DFT results

At the r2SCAN meta-GGA level, Sr$_{3}$LuAlO$_{6}$ [R$\bar{3}$c, No. 167] shows a volumetric mass density of 6.18 g cm⁻³, an energy relative to competing phases of 35 meV/atom and an E$_{coh}$ per atom of 6.04 eV atom⁻¹. At the PBEsol, Reuss's bound at 300 K level, RbErO$_{2}$ [R$\bar{3}$m, No. 166] shows a bulk modulus in the Reuss approximation at 300 K calculated with the PBEsol functional of 86 GPa. At the r2SCAN meta-GGA level, CaCO$_{3}$ [P2$_{1}$/m, No. 11] shows an average volume per atom of 11.6 Å³/atom. In the lab, CaCO3 (R-3c) shows a volume of 12.25 Å³/atom (297 K, diffraction). According to r2SCAN+rVV10 with independent particles and r2SCAN+rVV10's gap, at long wavelengths, Na3AuTe2 [R-3c] (gap: own, wavelength: 589, thickness: 500) has a long-wavelength refractive index (IPA) of 2.41 and an independent-particle birefringence Δn in the long-wavelength limit of 0.660. At the rev-vdW-DF2 level, RbI$_{3}$ [Fmmm, No. 69] shows an average volume per atom of 46.8 Å³/atom. According to r2SCAN meta-GGA, MoO$_{3}$ [Pc, No. 7] has a high-frequency relative permittivity of 5.24, a wavenumber of the lowest optical phonon at the Γ point of 65 1/cm, a highest zone-centre vibrational frequency including the LO shift of 1023 1/cm and an average frequency ω$_{avg}$ of the polar lattice vibrations of 104 1/cm. Experiment gives MoO3 (Pnma) an electronic permittivity of 5.31. According to PBEsol, Reuss's bound at 300 K, TiMo$_{3}$B$_{4}$ [Amm2, No. 38] has a bulk modulus in the Reuss approximation at 300 K calculated with the PBEsol functional of 294.1 GPa. At the r2SCAN+rVV10 with independent particles and HSE06's gap, at long wavelengths level, Ag$_{5}$Hg$_{4}$P$_{8}$Cl$_{5}$ [C2/m, No. 12] shows an independent-particle birefringence Δn in the long-wavelength limit of 0.214 and a long-wavelength refractive index (IPA) of 2.70.